At the r2SCAN meta-GGA level, the (11-20) surface plane of rhombohedral chromium gallium carbide (space group R-3m, #166) (8.5 Å film) (remark: doubtful: it includes the strain energy of another functional's geometry) shows a surface energy of 1.82 J/m^2.

According to GGA-PBEsol, a neutral Ge vacancy (next to 2 Ge and 2 Si) in triclinic SiGe (space group P-1, #2) (32-atom cell, Si-rich) has an E_form of 3.04 eV.

According to WC, rhombohedral CuPd4O8 (space group R3m, #160) (remark: doubtful: it includes the strain energy of another functional's geometry) has an excess enthalpy over a mechanical mixture of F-43m Cu5O8 and F-43m Pd5O8 of 1.113 meV atom⁻¹.

At the GGA-PBEsol level, calcite-type scandium borate shows an average high-frequency dielectric constant of 3.945, a static refractive index n(0) averaged over directions of 1.986 and an optical birefringence (extraordinary minus ordinary) of -0.093. When it is measured, the refractive index is 1.872 (at 589 nm, greatest principal value, handbook value in mineralogists' notation).

According to GGA-PBEsol, orthorhombic InAl2AsSb2 (space group Imm2, #44) has an E_f of -0.18 eV atom⁻¹.

According to HSEsol, In replacing Pd (site 1 of 3) in tetragonal Sr2Pd4CuSn3 (space group P-4m2, #115) (1 in 16) has a D(E) averaged from about 0.4 eV below to about 0.4 eV above E_F of 0.408 states/eV per atom.

At the LAK level, zinc-blende beryllium polonide (space group F-43m, #216) (remark: doubtful: it includes the strain energy of another functional's geometry) shows an E_f of -0.01 eV atom⁻¹.

At the r2SCAN meta-GGA level, orthorhombic LiH3Si2O6 (space group Fdd2, #43) shows an average high-frequency dielectric constant of 2.373 and a static refractive index n(0) averaged over directions of 1.540.

According to r2SCAN meta-GGA, neutral antisite S on the Bi sublattice in monoclinic ScBi2S4Br (space group C2/m, #12) (48-atom cell, from the pure elements) has an E_form of 3.01 eV.

According to r2SCAN+SOC, Al substituting for Zn (site 1 of 2) in MgTiRh4Zn2 (space group P4/mmm) (1 in 8) has a D(E) averaged from about 0.4 eV below to about 0.4 eV above E_F of 0.348 states/eV per atom.

At the PET-MAD-S 1.6 (machine-learned potential) level, monoclinic Ba3Ag4In2 (space group C2/m, #12) shows a Voigt–Reuss–Hill shear modulus of 14.45 GPa, a polycrystalline Young's modulus (Hill) of 38.13 GPa, a highest zone-center phonon frequency of the computed cell of 135.8 cm⁻¹, a ν_H of 0.319, a polycrystalline longitudinal sound velocity of 2.890 km/s and a transverse wave speed c_T in a polycrystalline solid of 1.490 km/s.

At the DD-PBE0 level, Sb replacing Al in tetragonal magnesium aluminate (space group I41/amd, #141) (1 in 8) shows a theoretical maximum bandgap in the neighbourhood of the Fermi energy of 4.287 eV and a theoretical E_LUMO − E_HOMO of 4.287 eV.

According to HSE06 hybrid DFT, the (001) surface plane of tetragonal SiSn (space group P4322, #95) (4.5 Å film, hydrogen-capped) has an IP of 5.91 eV.

At the HSE06 hybrid DFT level, the (010) surface plane of orthorhombic K2AgVS4 (space group Fddd, #70) (9.6 Å film) shows a surface energy of 0.24 J/m^2.

According to BEEF-vdW, the neutral H interstitial in orthorhombic Nb2WMoSi8 (space group Cmm2, #35) (36-atom cell, from the pure elements) (remark: doubtful: it includes the strain energy of another functional's geometry) has an E_form of 0.72 eV.

At the GGA-PBEsol level, the (010) surface of CuSnSbSe3 (space group P21/m) (10.0 Å film) shows an EA of 4.29 eV.

At the HSE06 hybrid DFT level, the (10-10) surface plane of α-uranium trioxide (space group P-3m1, #164) (13.0 Å film) shows an EA of 5.29 eV.

According to PET-OMAD-S (machine-learned potential), a neutral As vacancy (site 4 of 5) in monoclinic InGa6P2As5 (space group Cm, #8) (42-atom cell, from the pure elements) has an E_form of 3.02 eV.

At the GGA-PBEsol level, the (10-10) surface plane of trigonal Y2ZrN3 (space group P-3m1, #164) (5.8 Å film) shows a surface energy of 2.38 J/m^2.

At the AM05 level, a (110) film of ZrNi2Ga (about 8 Å thick, with In for the outermost Ga) shows a D(E) averaged from about 0.2 eV below to about 0.2 eV above E_F of 0.649 states/eV per atom.

According to DFT-LDA, a slab model of the (10-10) surface of Ba2LaAg6 (about 7 Å thick ({11-20} on the underlying hexagonal axes), with Au for the outermost Ag) (remark: doubtful) has a D(E) averaged from about 0.2 eV below to about 0.2 eV above E_F of 0.672 states/eV per atom.

According to HISS, Ga2Si2O7 (space group C2/m) has a theoretical bandgap energy of 6.89 eV.

According to GGA-PBEsol, orthorhombic NbCoP (space group Pnma, #62) has a D(E) averaged from about 0.4 eV below to about 0.4 eV above E_F of 0.715 states/eV per atom.

At the GGA-PBEsol level, neutral antisite Si on the S sublattice (site 1 of 3) in monoclinic europium thiosilicate (space group P21/m, #11) (28-atom cell) shows a mean outward NN displacement Δr around the defect of -0.042 Å and a maximum host-atom displacement of 0.173 Å.